| Crystal | Space group | Case | Functional | Remark | Result | expt. |
|---|---|---|---|---|---|---|
| ordered Hf₀.₅Ti₀.₅O₂ | P1̄, #2 | substitutional N on the O site, Wyck. 2i, x/a = 0.22, y/b = 0.08, z/c = 0.88 | r2SCAN with HSE06 band edges | further charges may be stable | number of unpaired electrons in the +1 charge state 0.00; number of unpaired electrons in the 0 charge state 1; number of unpaired electrons in the -1 charge state 0.00 | - |
| InRb₆P₃S₁₄ | C2/c, #15 | substitutional F on the S site, at (0.07, 0.05, 0.35), Wyckoff 8f, defect E_form minimized over allowed chemical potentials | r2SCAN+rVV10 with HSE06 band edges | - | E_f(q = +1, E_F = E_VBM) -0.58 eV; E_f(q = 0, E_F = E_VBM) 1.57 eV; E_f(q = -1, E_F = E_VBM) 3.35 eV | - |
| InGeSbO₆(100) surface | P4₂nm, #102 | outermost layer 2 O, subsurface O | DFT-r2SCAN | - | surface energy 1.1 J m-2 | - |
| C₆H₈MnO₄(311̄) surface | C2/c, #15 | outermost layer H (out of HCO), subsurface O (out of H₂O), H, H (out of HC), C (out of HC), 2 H (out of H₂O), C, H, CO (out of HCO) and MnHC₂ | r2SCAN+rVV10 | - | surface energy 0.3 J m-2 | - |
| MgTeO₄ | P2/c, #13 | substitutional C on the O site, 4g site (0.28, 0.4, 0.07), chemical potentials set by the decomposition products | r2SCAN with HSE06 band edges | - | defect formation energy at mid-gap 6.44 eV | - |
| Pt₂PdZnO₆(010) surface | Cmmm, #65 | outermost layer a half-occupied layer of ZnPd, subsurface 2 O, from the bulk band edges | DFT-r2SCAN | - | ionisation energy 3.8 eV | - |
| CdSO4·H2O | P21/c | C on O's site, site 4e at 0.11 0.74 0.61 | r2SCAN with HSE06 band edges | - | ZPL energy for electron capture by the +1 charge state 2.87 eV; Franck–Condon shift for electron capture at charge +1 1.25 eV; average phonon energy ⟨ħω⟩ for electron trapping at a defect of charge +1 104 meV; classical electron capture barrier for charge state +1 0.53 eV; emission peak energy for radiative electron capture in charge state +1 1.63 eV; emission bandwidth at room temperature for electron capture by a center of charge +1 0.86 eV | - |
| Pt₀.₅₀₈Co₀.₄₉₂ | Fm3̄m, #225 | disordered solid solution | DFT-r2SCAN | - | average volume per atom 13 Å3/atom | - |
| orthorhombic PbCsBr₃(001) surface | Pnma, #62 | outermost layer 2 Br, subsurface Br, from the bulk band edges | DFT-HSE06 | - | ionisation energy 5.8 eV | PbCsBr3 (orthorhombic perovskite, Pnma): ionisation energy = 6.53 eV (film, UPS with fitted band onset) |
| Co₂₁Nb₂B₆(110) surface | Fm3̄m, #225 | outermost layer Co, subsurface 4 Co | DFT-r2SCAN | - | work function φ 4.7 eV | - |
| YCoO3 | Pnma | F on O's site, site 8d at 0.2 0.55 0.69 | r2SCAN with HSE06 band edges | - | number of unpaired electrons in the +1 charge state 0.00; number of unpaired electrons in the 0 charge state 1 | - |
| ordered In₀.₅Al₀.₅Sb | I4̄2d, #122 | substitutional O on the Sb site | r2SCAN+rVV10 with HSE06 band edges | further charges may be stable | charge-state transition level (+/-) referenced to the VBM 0.39 eV; charge-state transition level (+/-) under the CBM 0.94 eV | - |
| In₄GeS₄(111) surface | Pa3̄, #205 | outermost layer a half-occupied layer of S, subsurface 3 S, from the bulk band edges | DFT-r2SCAN | - | ionisation energy 6.7 eV | - |
| SiAsTe₃ | R3̄, #148 | Te vacancy, at the allowed chemical potentials that minimize its formation energy | r2SCAN+rVV10 with HSE06 band edges | - | defect formation energy at mid-gap 0.62 eV | - |
| HfZnSr₂S₅(100) surface | Cmc2₁, #36 | outermost layer HfZnSr2S5, subsurface HfZnSr2S5 | DFT-r2SCAN | - | offset of occupied surface levels above the VB edge 0.29 eV; mean of the two principal surface stresses (tension positive) 0.0 N/m | - |
| MoAlO₃ | P2₁/m, #11 | neutral Mo vacancy, Mo-rich | r2SCAN+U | - | E_f 2.8 eV | - |
| rutile GeO₂ | P4₂/mnm, #136 | complex of substitutional F on the O site and the Ge vacancy | DFT-r2SCAN | the host may rearrange around F_O–v_Ge(0); F_O–v_Ge can rearrange into a lower defect | metastable charge-state transition level (0/-) referenced to the VBM 0.28 eV | - |
| delta′-SrSiO₃ | P2₁/c, #14 | native Sr interstitial | DFT-HSE06 | further charges may be stable | charge-state transition level (2+/+) referenced to the VBM 4.93 eV; charge-state transition level (2+/+) under the CBM 1.58 eV; charge-state transition level (+/0) referenced to the VBM 4.94 eV; charge-state transition level (+/0) under the CBM 1.56 eV | - |
| Cu₂SiSe₀.₇₅S₂.₂₅ | Cc, #9 | disordered solid solution | DFT-r2SCAN | - | average nearest-neighbor distance d(Cu–Se) 2.42 Å; average nearest-neighbor distance d(Cu–S) 2.29 Å; average nearest-neighbor distance d(Si–Se) 2.29 Å; average nearest-neighbor distance d(Si–S) 2.18 Å | - |
| Li₂C₆H₄O₈S₂·2H₂O | P1̄, #2 | substitutional N on the O site, Wyck. 2i, x/a = 0.11, y/b = 0.86, z/c = 0.65 | DD-RSH-CAM | further charges may be stable | charge-state transition level (+/0) referenced to the VBM 0.58 eV; charge-state transition level (+/0) under the CBM 5.53 eV; charge-state transition level (0/-) referenced to the VBM 2.70 eV; charge-state transition level (0/-) under the CBM 3.40 eV | - |
| Ce₄NS₃Cl₃(010) surface | Cmc2₁, #36 | outermost layer S, subsurface 2 Cl | DFT-r2SCAN | - | surface energy 0.3 J m-2 | - |
| Bi2Se2S | R3m | V on Bi's site, site 3a at 0 0 0.2, in the growth that favours it most | r2SCAN+rVV10 with HSE06 band edges | - | E_f(q = +2, E_F = E_VBM) 0.03 eV; E_f(q = +1, E_F = E_VBM) 0.48 eV; E_f(q = 0, E_F = E_VBM) 0.94 eV; E_f(q = -1, E_F = E_VBM) 1.88 eV | - |
| Cu2Sb-type FeMnAs(100) surface | - | outermost layer a half-occupied layer of FeMnAs, subsurface FeMnAs | DFT-r2SCAN | - | work function φ 4.3 eV | - |
| CdTe₀.₅Se₀.₅ | P6₃mc, #186 | disordered solid solution | DFT-HSE06 | - | theoretical band-gap energy (incl. SOC) 1.23 eV; theoretical band gap bowing parameter 0.69 eV; bowing parameter with spin-orbit coupling 0.75 eV | - |
| β-Ga₂O₃ | C2/m, #12 | complex of substitutional Ge on the Ga site and the H interstitial | DFT-r2SCAN | - | charge-state transition level (2+/0) referenced to the VBM 2.83 eV | - |
| 4H-SiC | - | complex of substitutional Cl on the C site and Si on the C site | DFT-HSE06 | - | net spin moment at charge +3 0 Bohr magnetons; net spin moment at charge +2 1 Bohr magnetons; net spin moment at charge +1 0 Bohr magnetons; net spin moment at charge 0 1 Bohr magnetons; net spin moment at charge -1 0 Bohr magnetons | - |
| Fe0.25Cd0.75Pt | P4/mmm | random alloy | DFT-r2SCAN | - | ΔE_f -0.3 eV atom⁻¹ | - |
| GaPSeS3 | P1 | F on Se's site, in the growth that favours it most | r2SCAN with HSE06 band edges | - | E_f(q = +1, E_F = E_VBM) -0.30 eV; E_f(q = 0, E_F = E_VBM) 1.38 eV; E_f(q = -1, E_F = E_VBM) 2.84 eV | - |
| ZnCs₃H₅ | I4/mcm, #140 | substitutional Gd on the Zn site | DFT-HSE06 | 4f levels left out | charge-state transition level (+/0) referenced to the VBM 2.04 eV; charge-state transition level (+/0) under the CBM 1.67 eV; charge-state transition level (0/-) referenced to the VBM 3.24 eV; charge-state transition level (0/-) under the CBM 0.47 eV | - |
| DyCsS₄ | P4/nbm, #125 | substitutional Br on the S site | r2SCAN+rVV10 with HSE06 band edges | - | emission bandwidth at room temperature for electron capture by a center of charge 0 0.36 eV | - |
| BiSr₄I₅ | C2/m, #12 | substitutional Fe on the Sr site, Wyck. 4i, x/a = 0.5, y/b = 0, z/c = 0.76 | r2SCAN+rVV10 with HSE06 band edges | - | number of unpaired electrons in the 0 charge state 4; number of unpaired electrons in the -1 charge state 3 | - |
| Nb₁₀Ba₉O₃₀(010) surface | P1̄, #2 | outermost layer O (out of NbO₂), subsurface Ba (out of BaO), 2 O (out of NbO₂), BaO, NbO₂, BaO, NbO₂, BaO, NbO₂ and BaO | DFT-r2SCAN | - | work function φ 2.2 eV | - |